First-principles data

crystal	symmetry	system	method	remark	result	experiment
tetragonal scandium silver arsenide ScAg₅As	P4/mmm, no. 123	-	HSE06	-	lowest optical phonon frequency at Γ (imaginary shown as negative) 61.21 1/cm	-
orthorhombic Al₄GaAsSb₄	Imm2, no. 44	P = 4 GPa	r²SCAN	-	electron effective mass m* 0.18 m0	-
monoclinic Al₅Sb₃As₂	C2, no. 5	-	PBEsol	-	εs 12.9	-
α-yttrium sulfofluoride	-	-	PET-OMAD-S+D3(BJ) (machine-learned potential)	-	average volume per atom 15.3 Å³ per atom	YSF (P63/mmc): volume 19.75 Å³/atom (diffraction)
Mn5CuGa4	P4/mmm	-	PET-OMat-S (machine-learned potential)	-	elastic constant C11 46.01 GPa; elastic constant C12 144.7 GPa; elastic constant C13 79.97 GPa; elastic constant C33 157.8 GPa; elastic constant C44 54.72 GPa	-
MoAu2	Immm	-	PBEsol	-	average volume per atom 16.2 Å³ per atom	-
rhombohedral TiTa₄SSe₉	R3m, no. 160	-	r2SCAN+rVV10	-	near-Fermi-level density of states (DOS, window half-width ≈ 0.4 eV) 0.585 states/eV per atom	-
orthorhombic gallium aluminum phosphide GaAl₃P₄	Pmm2, no. 25	biaxial ε∥ = -1.5%, (100) plane	GAM	-	E_strain 5.811 meV atom⁻¹; mean biaxial stress (tension positive) -2.935 GPa	-
cubic cobalt nickel aluminum oxide CoNiAl₄O₈	F4̄3m, no. 216	-	PBEsol	not the ground state	near-Fermi-level density of states (DOS, window half-width ≈ 0.4 eV) 0.411 states/eV per atom; DOS spin polarization near EF -99.97 %; VRH shear modulus G 70.33 GPa; E_VRH 189.4 GPa; elastic constant C11 256.5 GPa; elastic constant C12 179.5 GPa	-
tetragonal Ag-Pb compound Ag₈Pb	I4/mmm, no. 139	-	BEEF-vdW	doubtful: the k-mesh, or the interpolation on it, may be too coarse	near-Fermi-level density of states (DOS, window half-width ≈ 0.2 eV) 0.241 states/eV per atom	-
trigonal iron silicide Fe₅Si	P3̄m1, no. 164	biaxial ε∥ = -0.5%, (0001) plane	r2SCAN+rVV10	doubtful	E_strain 0.741 meV atom⁻¹; mean biaxial stress (tension positive) -2.097 GPa	-
Hg4STe3	R3m	-	r2SCAN+D4	doubtful: it includes the strain energy of another functional's geometry	formation energy -0.16 eV per atom	-
cubic lead iron niobium oxide Pb₂FeNbO₆	Fm3̄m, no. 225	-	PET-OMat-S (machine-learned potential)	not the ground state	average volume per atom 12.7 Å³ per atom	-
tetragonal cobalt ruthenium nickel silicide CoRu₂Ni₃Si₆	P4mm, no. 99	-	MACE-MPA-0 (machine-learned potential)	-	formation energy -0.46 eV per atom	-
tetragonal indium bismuth antimonide In₂BiSb	P4̄m2, no. 115	-	HSE06	-	formation energy -0.14 eV per atom	-
monoclinic tantalum niobium gallium carbide TaNbGaC	Pm, no. 6	-	PBEsol	-	near-Fermi-level density of states (DOS, window half-width ≈ 0.2 eV) 0.342 states/eV per atom	-
hexagonal V₂CTe	P6₃/mmc, no. 194	-	PBEsol	without LO-TO splitting	highest Γ-point phonon frequency 645 1/cm	-
trigonal vanadium molybdenum phosphide VMoP₂	P3̄m1, no. 164	-	PET-MAD-S 1.6 (machine-learned potential)	-	average volume per atom 13.8 Å³ per atom	-
Ti3Re8Al	P3m1	-1.5% biaxial strain in the (0001) plane	r²SCAN	-	a 5.071 Å; unit cell dimension c 8.500 Å; crystal density 14.57 g/cm³; average nearest-neighbor distance ⟨dNN⟩ 2.646 Å; shortest Al nearest-neighbour distance 2.975 Å; d_max from Al to its first coordination shell 3.108 Å	-
monoclinic Ga₂As₂Se₃Te₃	P2/m, no. 10	keeping the Ga₂Sb₂Se₃Te₃ lattice	rVV10	-	ΘD (elastic) 151.3 K	-
tetragonal palladium copper phosphide Pd₅CuP	P4/mmm, no. 123	-	PBEsol	-	average volume per atom 14.2 Å³ per atom	-
monoclinic AlTeS	P2₁/c, no. 14	-	r²SCAN	doubtful	near-Fermi-level density of states (DOS, window half-width ≈ 0.4 eV) 0.197 states/eV per atom	-
rhombohedral La-Zn-Ga compound La₄Zn₂Ga	R3̄m, no. 166	-	PBEsol	-	formation energy -0.25 eV per atom	-
orthorhombic Ti-Cu-Al compound Ti₅Cu₆Al	Immm, no. 71	biaxial ε∥ = +1.6%, (010) plane	r²SCAN	-	a 4.266 Å; b 6.297 Å; unit cell dimension c 12.67 Å; crystal density 6.320 g/cm³; average nearest-neighbor distance ⟨dNN⟩ 2.562 Å; shortest Ti nearest-neighbour distance 2.580 Å	-